A (100) slab of zirconium(IV) selenide (ZrSe2) (Pca2_1, No. 29) (film thickness 13.3 Å) was studied in r2SCAN, where its ionization potential (IP) equals 4.35 eV. Measurements on ZrSe2 (P-3m1) find an ionisation energy of 6.12 eV (single crystal, (001) face, photoemission). The (010) surface of Fe2P2O7 (C2/m) (11.9 Å film) was studied in PBEsol+DMFT, where its largest persistent d-electron local moment in the paramagnet equals 3.884 μ_B and its max. d-shell μ_inst equals 3.899 μ_B. Within HSE06, the (110) surface of Hf2CrIn (P4/mmm) (11.5 Å film) is found to have a density of electronic states g(E) within roughly 0.2 eV on either side of the Fermi level of 0.405 states/eV per atom, a spin polarisation of the electronic states near the Fermi level of -12.07 % and a highest spin moment of any atom of 3.382 μ_B. Within r2SCAN, a (100) slab of MoNi2Si2 (P4/mbm, No. 127) (film thickness 10.1 Å) is found to have a vacuum work function of 5.19 eV. Within PBEsol+DMFT, a Cu substitutional on Cd (site 1 of 3) in Cd7MgO8 (P3m1, No. 156) (7.14% Cu-doped) is found to have a largest persistent d-electron local moment in the paramagnet of 0.945 μ_B and a max. d-shell μ_inst of 0.978 μ_B. Within LDA, a (100) slab of MoTa (C2/m, No. 12) (film thickness 7.9 Å) (remark: doubtful: it includes the strain energy of another functional's geometry) is found to have a γ_surf of 3.44 J/m^2. The (10-11) surface of Hf10Ga6N (P-31m) (8.7 Å film) was studied in r2SCAN, where its calculated VBM–CBM gap equals 0.00 eV. Within r2SCAN, the (110) surface of RbKMnF6 (F-43m) (11.8 Å film) is found to have an ionization potential (IP) of 8.05 eV. AuTa5 (Cmmm, No. 65) was studied in EAM (force field) (remark: doubtful: it relaxed to a cell whose proportions differ from the given one's by over 8%), where its polycrystalline shear modulus in the Voigt-Reuss-Hill approximation equals 57.66 GPa, its Young's modulus (Voigt–Reuss–Hill average) equals 155.9 GPa, its Poisson's ratio (Voigt–Reuss–Hill average) equals 0.352, its longitudinal sound velocity v_l (polycrystalline) equals 3.896 km s⁻¹, its polycrystalline transverse sound velocity equals 1.861 km s⁻¹ and its Debye temperature derived from elastic moduli equals 236.4 K. A neutral S vacancy in Hf2S3 (R-3, No. 148) (in the sulfur-rich limit, using a cell of 30 atoms) was studied in HSE06 (remark: doubtful: it includes the strain energy of another functional's geometry), where its formation energy E_f equals 4.37 eV. A (100) slab of Ag2BeSnTe4 (I-42m, No. 121) (film thickness 15.1 Å) was studied in r2SCAN, where its calculated smallest direct gap equals 0.457 eV. Within r2SCAN, a neutral Co vacancy in Ca2CoCuN2 (Pmmm) (24-atom cell, from the pure elements) (remark: doubtful) is found to have a formation energy E_f of 1.52 eV. AgCuSr (P-6m2, No. 187) was studied in r2SCAN, where its atomic volume equals 24.4 A^3/atom. Within r2SCAN, a neutral As vacancy (site 4 of 4) in Al5As4In2Sb3 (Cm, No. 8) (supercell size: 42 atoms) is found to have an average displacement of first-nearest-neighbor atoms away from the defect site of -0.284 Å and a maximum displacement of a host atom from its unrelaxed position of 0.889 Å. A thin (110)-oriented layer of CuNbRu2Ta2 (approximately 8 Å thick, with Ir on the outermost Ru sites) was studied in HSE06, where its calculated VBM–CBM gap equals 0.00 eV. Neutral O at an interstitial site in F6Li2W (P-31m, No. 162) (supercell size: 27 atoms) was studied in r2SCAN, where its maximum displacement of a host atom from its unrelaxed position equals 1.679 Å. Within MACE-MPA-0 (machine-learned potential), Co3Ni2Pd5 (P3m1, No. 156) is found to have an elastic constant C44 of 52.26 GPa and a Poisson's ratio (Voigt–Reuss–Hill average) of 0.329. Within PET-OMat-S (machine-learned potential), a Ga substitutional on Sn in O6SnSr4 (R-3c, No. 167) (1 of 4 replaced) is found to have a ΔE_sub of 0.75 eV. Br6MnV2 (C2/m, No. 12) was studied in r2SCAN+rVV10 (remark: not the ground state; doubtful), where its hole effective mass (harmonic mean over directions) equals 5.952 m_e. A neutral Sr vacancy in BiF2Sr2 (I4/mmm, No. 139) (supercell size: 25 atoms) was studied in r2SCAN+D4+SOC, where its density of electronic states g(E) within roughly 0.4 eV on either side of the Fermi level equals 0.222 states/eV per atom. Within HISS, As2Fe4Y (P4_2/mnm, No. 136) is found to have a net spin moment of 1.55 μB per atom. Li5Nb2O8Pb (P2, No. 3) (dopants far apart) was studied in PBEsol (remark: doubtful: the cell, or its vacuum, may be too small for this result), where its pair interaction energy E_int (negative values indicate attraction) equals -0.795 eV. A thin (100)-oriented layer of CoScZr2 (around 9 Å in thickness, indices relative to the ordered structure's axes, outermost Co exchanged for Ir) was studied in HSE06, where its vacuum work function equals 3.57 eV. Within rVV10, a (10-11) slab of Hg2U (P6/mmm, No. 191) (film thickness 9.8 Å) is found to have a density of electronic states g(E) within roughly 0.2 eV on either side of the Fermi level of 1.819 states/eV per atom, a spin polarisation of the electronic states near the Fermi level of 43.98 % and a highest spin moment of any atom of 1.590 μ_B.